Calculated properties

| Crystal | Symmetry | Case | Functional | Remark | Result | observed |
|---|---|---|---|---|---|---|
| wurtzite GaN with Sc on 16.7% of the cation sites | - | stress-free, one quasi-random Ga40Sc8N48 cell | DFT-LDA | - | lattice constant a 3.208 Å; lattice constant c 5.156 Å | - |
| trigonal BaSi$_2$ | P-3m1, no. 164 | - | RPBE | - | lattice constant a 4.102 Å; lattice constant c 5.419 Å | a = 4.047, c = 5.33 Å (diffraction) |
| orthorhombic (oIII, Pca2_1) Hf$_{0.5}$Zr$_{0.5}$O$_2$ with 1.56% of its oxygen sites left vacant without charge compensation | - | (111)-oriented film at -2% biaxial strain, single Hf$_{16}$Zr$_{16}$O$_{63}$ special quasirandom structure | r2SCAN+rVV10 | not checked against measurements | lattice constant a 5.202 Å; lattice constant b 5.007 Å; lattice constant c 5.021 Å | - |
| polar orthorhombic Hf$_{0.25}$Zr$_{0.75}$O$_2$ (space group Pca2₁) | - | cell and ions relaxed to zero stress, single Zr$_{24}$Hf$_8$O$_{64}$ SQS cell | hybrid DFT (HSE06) | - | lattice constant a 5.262 Å; lattice constant b 5.051 Å; lattice constant c 5.078 Å | - |
| rock salt AlN with Mg on 12.5% of the cation sites and Si on 12.5% of the cation sites | - | stress-free, one quasi-random Al36Mg6Si6N48 cell | DFT-LDA | not checked against measurements | lattice constant a 4.020 Å | - |
| NbPbS$_2$ | P6$_3$/mmc, no. 194 | - | DFT (r2SCAN) | - | lattice constant a 3.380 Å; lattice constant c 17.842 Å | - |
| CoHfAs | Pnma, no. 62 | short axis b, intermediate axis a, long axis c | DFT (r2SCAN) | - | lattice constant a 6.430 Å; lattice constant b 3.796 Å; lattice constant c 7.193 Å | - |
| full-Heusler SnNi$_2$Lu | - | - | DFT (r2SCAN) | - | lattice constant a 6.342 Å | a = 6.345 Å (diffraction) |
| rutile TiO$_2$ | - | (100) film clamped to the lattice of IrO2, space group Pnn2, the ideal rutile cell's axes | DFT (PBEsol) | not checked against measurements | lattice constant a 4.543 Å; lattice constant b 4.472 Å; lattice constant c 3.154 Å; volume per formula unit 32.04 Å³ | - |
| layered hexagonal (held flat) AlN with Mg on 4.17% of the cation sites and Ti on 4.17% of the cation sites | - | stress-free, one quasi-random Al44Mg2Ti2N48 cell | DFT (PBEsol) | not checked against measurements | lattice constant a 3.319 Å; lattice constant c 4.152 Å | - |
| In-doped anatase TiO$_2$ with 2 In substituting for Ti and 1 oxygen vacancy per 8 formula units | - | most stable configuration found, fully relaxed cell, P1 symmetry, ideal anatase axes with a ≤ b | r2SCAN+rVV10 | not checked against measurements; the anatase cell is probably only metastable; the anatase cell is partly reconstructed | lattice constant a 3.401 Å; lattice constant b 3.667 Å; lattice constant c 10.900 Å; volume per formula unit 32.80 Å³; largest deviation of a cell angle from 90° 13.9 degrees | - |
| AlTi | P4/mmm, no. 123 | L10 structure | DFT (PBEsol) | - | lattice constant a 3.955 Å; lattice constant c 4.040 Å | - |
| Ge-doped rocksalt Al$_{0.67}$Sc$_{0.33}$N with Ge on 6.25% of cation sites and charge-compensating cation vacancies on 2.08% | - | cell and ions relaxed to zero stress, single Al$_{28}$Sc$_{16}$Ge$_3$N$_{48}$ SQS cell | r2SCAN+rVV10 | not checked against measurements | lattice constant a 4.221 Å | - |
| layered hexagonal phase of Al$_{0.67}$Sc$_{0.33}$N containing magnesium at 8.33% and titanium at 8.33% of the cation sites, constrained to stay flat | - | cell and ions relaxed to zero stress, single Al$_{24}$Sc$_{16}$Ti$_4$Mg$_4$N$_{48}$ SQS cell | DFT-LDA | not checked against measurements | lattice constant a 3.441 Å; lattice constant c 4.256 Å | - |
| zinc-blende-type AlN alloyed with Ca and Hf at cation fractions of 4.17% and 4.17%, respectively | - | cell and ions relaxed to zero stress, single Al$_{44}$Ca$_2$Hf$_2$N$_{48}$ SQS cell | DFT-LDA | not checked against measurements | lattice constant a 4.398 Å | - |
| polar o-ZrO$_2$ with 6.25% of the cations replaced by Al and 1.56% of the O sites left vacant as compensation | - | (001)-oriented film at -1% biaxial strain, single Zr$_{30}$Al$_2$O$_{63}$ special quasirandom structure | DFT-LDA | not checked against measurements | lattice constant a 5.138 Å; lattice constant b 4.950 Å; lattice constant c 5.052 Å | - |